ZnInGaS4 (I-4)
functional: G0W0 with the Wannier-Mott model (from r²SCAN)
remark: with the binding by the Wannier-Mott model
computed Eg^opt (G0W0+BSE): 3.33 eV
energy of the lowest-lying direct excitonic state at the G₀W₀+BSE level: 3.33 eV

rhombohedral Mg₂AlNbO₆ (R3, rhombohedral)
functional: G0W0 with the Bethe-Salpeter equation (from r²SCAN)
computed Eg^opt (G0W0+BSE): 5.09 eV
energy of the lowest-lying direct excitonic state at the G₀W₀+BSE level: 5.10 eV
computed binding energy of the exciton associated with the optical gap: 1.27 eV

triclinic Rb₄NaGeO₃(NH)(NH₂) (P1̄, triclinic)
functional: G0W0 with the Bethe-Salpeter equation (from r²SCAN)
computed Eg^opt (G0W0+BSE): 3.58 eV
energy of the lowest-lying direct excitonic state at the G₀W₀+BSE level: 3.58 eV
computed binding energy of the exciton associated with the optical gap: 0.86 eV

trigonal GaGeO₃ (P3̄1m, trigonal)
functional: G0W0 with the Bethe-Salpeter equation (from r²SCAN)
computed Eg^opt (G0W0+BSE): 4.48 eV
energy of the lowest-lying direct excitonic state at the G₀W₀+BSE level: 4.55 eV
computed binding energy of the exciton associated with the optical gap: 0.28 eV

SrB4O7 (P41212)
functional: G0W0 with the Bethe-Salpeter equation (from r²SCAN)
remark: estimated for the indirect exciton, with the direct one at 10.04 eV
computed Eg^opt (G0W0+BSE): 9.69 eV
experimental value: SrB4O7 (orthorhombic Pmn21): optical gap = 10.33 eV (optical absorption edge)

InVO4 (Cmcm)
functional: G0W0 with the Bethe-Salpeter equation (from r²SCAN)
computed Eg^opt (G0W0+BSE): 4.11 eV
energy of the lowest-lying direct excitonic state at the G₀W₀+BSE level: 4.11 eV
computed binding energy of the exciton associated with the optical gap: 1.25 eV

orthorhombic ThNI (thorium nitride iodide) (Pmmn, orthorhombic)
functional: G0W0 with the Bethe-Salpeter equation (from r²SCAN)
remark: estimated for the indirect exciton, with the direct one at 4.34 eV
computed Eg^opt (G0W0+BSE): 4.05 eV

KBe5Al4B11O28 (P2)
functional: G0W0 with the Bethe-Salpeter equation (from r²SCAN)
computed Eg^opt (G0W0+BSE): 9.44 eV
energy of the lowest-lying direct excitonic state at the G₀W₀+BSE level: 9.46 eV
computed binding energy of the exciton associated with the optical gap: 0.81 eV

monoclinic CaBe(CO₃)₂ (C2/c, monoclinic)
functional: G0W0 with the Bethe-Salpeter equation (from r²SCAN)
remark: estimated for the indirect exciton, with the direct one at 6.12 eV
computed Eg^opt (G0W0+BSE): 5.96 eV

ilmenite-type calcium stannate
functional: G0W0 with the Bethe-Salpeter equation (from r²SCAN)
remark: estimated for the indirect exciton, with the direct one at 5.33 eV
computed Eg^opt (G0W0+BSE): 5.03 eV
experimental value: band gap = 4.4 eV (powder, optical absorption)

orthorhombic TlTeF₅ (Pnma, orthorhombic)
functional: G0W0 with the Bethe-Salpeter equation (from r²SCAN)
remark: estimated for the indirect exciton, with the direct one at 6.72 eV
computed Eg^opt (G0W0+BSE): 6.23 eV

triclinic C₂₀H₁₈O₂N₄ (P1̄, triclinic)
functional: G0W0 with the Bethe-Salpeter equation (from r²SCAN)
computed Eg^opt (G0W0+BSE): 1.70 eV
energy of the lowest-lying direct excitonic state at the G₀W₀+BSE level: 1.70 eV
computed binding energy of the exciton associated with the optical gap: 0.36 eV
lowest singlet exciton binding energy based on G0W0 quasiparticle energies: 0.36 eV

tetragonal Be₂SiO₄ (beryllium silicate) (I4̄2d, tetragonal)
functional: G0W0 with the Bethe-Salpeter equation (from r²SCAN)
computed Eg^opt (G0W0+BSE): 8.89 eV
energy of the lowest-lying direct excitonic state at the G₀W₀+BSE level: 8.96 eV
computed binding energy of the exciton associated with the optical gap: 0.71 eV
experimental value: Be2SiO4 (R-3): band gap = 8.5 eV (single crystal, 300 K, estimate from VUV reflection and luminescence excitation spectra)

orthorhombic InGaS₃ (Cmc2₁, orthorhombic)
functional: G0W0 with the Wannier-Mott model (from r²SCAN)
remark: estimated for the indirect exciton, with the direct one at 3.09 eV, and with the binding by the Wannier-Mott model
computed Eg^opt (G0W0+BSE): 2.94 eV
experimental value: InGaS3 (P61): band gap = 2.73 eV (imaging spectroscopic ellipsometry)

monoclinic SrLa₂MoO₇ (P2₁/c, monoclinic)
functional: G0W0 with the Bethe-Salpeter equation (from r²SCAN)
computed Eg^opt (G0W0+BSE): 3.34 eV
energy of the lowest-lying direct excitonic state at the G₀W₀+BSE level: 3.36 eV
computed binding energy of the exciton associated with the optical gap: 1.00 eV

orthorhombic Cs₂Mg₃Te₄ (Ibam, orthorhombic)
functional: G0W0 with the Bethe-Salpeter equation (from r²SCAN)
computed Eg^opt (G0W0+BSE): 4.02 eV
energy of the lowest-lying direct excitonic state at the G₀W₀+BSE level: 4.02 eV
computed binding energy of the exciton associated with the optical gap: 0.26 eV

triclinic C₁₄H₆N₆Se (P1̄, triclinic)
functional: G0W0 with the Bethe-Salpeter equation (from r²SCAN)
remark: estimated for the indirect exciton, with the direct one at 0.99 eV
computed Eg^opt (G0W0+BSE): 0.91 eV

orthorhombic RbBF₄ (rubidium tetrafluoroborate) (Pnma, orthorhombic)
functional: G0W0 with the Bethe-Salpeter equation (from r²SCAN)
computed Eg^opt (G0W0+BSE): 11.57 eV
energy of the lowest-lying direct excitonic state at the G₀W₀+BSE level: 11.60 eV
computed binding energy of the exciton associated with the optical gap: 1.88 eV